Calculations on Mg4Zn4TeSe7 (Pm) with PET-OMat-S+D3(BJ) (machine-learned potential) yield a mean atomic volume of 25 Å^3/atom.

Calculations on Hf2SnSiO8 (I-4m2) with DFT (r2SCAN) yield a mean atomic volume of 12 Å^3/atom.

Calculations on spinel ZnIn2O4 (Fd-3m) with AM05 yield a mean atomic volume of 13 Å^3/atom.

Calculations on Zn5HgS6 (Pm) with MACE-MPA-0+D3(BJ) (machine-learned potential) yield a mean atomic volume of 20 Å^3/atom.

With DFT (PBE), we obtain for CsK3Ag2SbBi (Pm) a mean atomic volume of 38 Å^3/atom.

With PBE+D3(BJ), we obtain for In6Te3Se2S (Cm) a mean atomic volume of 28 Å^3/atom.

Calculations on Cs6TeSF2 (Fm-3m) with DFT (PBEsol) yield a mean atomic volume of 36 Å^3/atom.

Calculations on chalcopyrite-type zinc germanium phosphide with CHGNet 0.3.0 (machine-learned potential) yield a mean atomic volume of 21 Å^3/atom. Experimentally, it has a volume of 20.05 Å³/atom (diffraction).

Calculations on BiSbTe3 (Cm) with SevenNet-0+D3(BJ) (machine-learned potential) yield a mean atomic volume of 32 Å^3/atom.

With DFT (PBEsol), we obtain for WC-type tantalum carbide (P-6m2) a mean atomic volume of 11 Å^3/atom. In experiments on TaC (Fm-3m), the volume is 11.04 Å³/atom (diffraction).

With rigid-ion Morse (force field), we obtain for zirconia (Pca2_1) a mean atomic volume of 11 Å^3/atom. Experiment gives it a volume of 11.28 Å³/atom (diffraction).

Calculations on MgZn7O8 (Fm-3m) with PBEsol+D3(BJ) yield a mean atomic volume of 9 Å^3/atom.

With DFT (PBEsol), we obtain for silver niobate (R-3c) a mean atomic volume of 13 Å^3/atom. Measurements on AgNbO3 (Pbcm) find a volume of 12.15 Å³/atom (292 K, diffraction).

Calculations on zirconium titanate (P2/c) with DFT (PBEsol) yield a mean atomic volume of 13 Å^3/atom.

With MACE-MPA-0+D3(BJ) (machine-learned potential), we obtain for cubic cesium lead bromide a mean atomic volume of 42 Å^3/atom. In experiments on CsPbBr3 (Pm-3m), the volume is 40.45 Å³/atom (diffraction).

With MACE-MPA-0+D3(BJ) (machine-learned potential), we obtain for β-tin nitride (P6_3/m) a mean atomic volume of 17 Å^3/atom.